Calculated properties

crystal, space group, system, expt., method, conduction band minimum below the vacuum level [eV]
bronze-phase titanium dioxide(110), -, "terminated by O over O and Ti, from the bulk band edges", "TiO2 (phase not stated): electron affinity = 4.8 eV (single crystal, (110) face, derived from measured work function minus bulk Fermi level depth, UPS and conductivity)", HSE06 hybrid DFT, 4.13
LiYW2O8, P2/c, "(010) surface, ending in 4 O over Y, from the bulk band edges", -, HSE06 hybrid DFT, 3.46
Sc2O2(SeO3), "P2_1/c, no. 14", "(100)-oriented surface, terminated by O over Se, from the bulk band edges", -, HSE06 hybrid DFT, 1.70
Cd4ZnSe5, R3m, "(01-120) surface, ending in Cd4ZnSe5 over Cd4ZnSe5, from the bulk band edges", -, HSE06 hybrid DFT, 4.68
SrGa2Sb2O7(0001), "R32, no. 155", "terminated by a half-occupied layer of Sr over 3 O, from the bulk band edges", -, r2SCAN meta-GGA, 1.11
LiMg2RuH7(10-10), "P6_3/mmc, no. 194", "terminated by Mg2H3 over 4 H, from the bulk band edges", -, HSE06 hybrid DFT, 1.45
Ba3Sr4O7(001), "Immm, no. 71", "terminated by a half-occupied layer of BaO over SrO, from the bulk band edges", -, r2SCAN meta-GGA, 0.24
Sr2CuF6, Cmce, "(001) surface, ending in half a plane of F over 2 F and Sr2Cu, from the bulk band edges", -, HSE06 hybrid DFT, 3.15
BaSrCa2Te4, P2/m, "(31-1) surface, ending in SrCaTe2 (out of BaSrCa2Te4) over BaSrCa2Te4, from the bulk band edges", -, HSE06 hybrid DFT, 2.68
double perovskite LiLa2ReO6(001), -, "terminated by 2 O over LiRe, from the bulk band edges", -, HSE06 hybrid DFT, 4.63
MgZnO2, Pmc21, "(100) surface, ending in ZnO over MgO, from the bulk band edges", -, r2SCAN meta-GGA, 4.19
Ca3MgTe4(001), "P4/mmm, no. 123", "terminated by CaTe over CaTe and CaTe, from the bulk band edges", -, HSE06 hybrid DFT, 2.68
gunningite (ZnSO4·H2O), -, "(11-1)-oriented surface, terminated by O over SOH, from the bulk band edges", -, HSE06 hybrid DFT, 3.22
ZnTe, F-43m, "(110) surface, ending in ZnTe over ZnTe, from the bulk band edges", ZnTe (F-43m): electron affinity = 3.53 eV, HSE06 hybrid DFT, 3.31
Cd2Zn2TeSe3, C2, "(11-1) surface, ending in Se over CdZn, from the bulk band edges", -, HSE06 hybrid DFT, 4.33
Cu2InAlTe4, I-4, "(101) surface, ending in Te over In, from the bulk band edges", -, HSE06 hybrid DFT, 3.72
half-Heusler HfIrSb(100), -, "terminated by a half-occupied layer of Ir over HfSb, from the bulk band edges", -, r2SCAN meta-GGA, 3.20
manganese(III) fluoride(10-1), "C2/c, no. 15", "terminated by F over MnF, from the bulk band edges", -, r²SCAN+U, 7.29
Zr3O3N2(010), "Cm, no. 8", "terminated by Zr3O3N2 over Zr3O3N2, from the bulk band edges", -, r2SCAN meta-GGA, 2.26
Ba2YInTe5, Cmc21, "(010) surface, ending in Te over Te, from the bulk band edges", -, HSE06 hybrid DFT, 4.38
gold(I) iodide(100), "P4_2/ncm, no. 138", "terminated by a half-occupied layer of Au over I, from the bulk band edges", -, HSE06 hybrid DFT, 3.55
K2Na(NH2)3(100), "P4_2/m, no. 84", "terminated by 2 H over 2 H, 2 N, 2 H, NaN (out of NaNH2) and 4 K, from the bulk band edges", -, HSE06 hybrid DFT, 2.10
C4H3KN2O4(010), "C2/c, no. 15", "terminated by O over H, from the bulk band edges", -, HSE06 hybrid DFT, 2.36
zinc metagermanate ilmenite(10-11), -, "terminated by O over Ge, from the bulk band edges", -, r2SCAN meta-GGA, 5.09
AgInSeS(011), "I2_12_12_1, no. 24", "terminated by S over In, from the bulk band edges", -, HSE06 hybrid DFT, 5.04
NaLa2IrO6, P21/c, "(001) surface, ending in 1.5 O (out of 2 O) over NaIr, from the bulk band edges", -, r2SCAN meta-GGA, 4.18
BiTe2(010), "C2/m, no. 12", "terminated by BiTe2 over BiTe2, from the bulk band edges", -, r²SCAN+rVV10, 4.42
C9H8MnO6(001), "P2_1, no. 4", "terminated by 2 H (out of C2H3) over 2 C (out of C2H), CH, C, H (out of C2H), C2H (out of C2H3) and CHO, from the bulk band edges", -, HSE06 hybrid DFT, 1.41
tetragonal CsPb2Cl5(001), -, "terminated by a half-occupied layer of Cs over 2 Cl, from the bulk band edges", -, HSE06 hybrid DFT, 1.14
RuSbAs, Pmn21, "(010) surface, ending in Sb over Ru, from the bulk band edges", -, r2SCAN meta-GGA, 4.86
Mg2OSe(001), "Pmmn, no. 59", "terminated by MgSe over O, from the bulk band edges", -, r2SCAN meta-GGA, 2.21
Cu2ZnO4(311), "Fd-3m, no. 227", "terminated by O (out of 3 O) over Cu, from the bulk band edges", -, HSE06 hybrid DFT, 6.47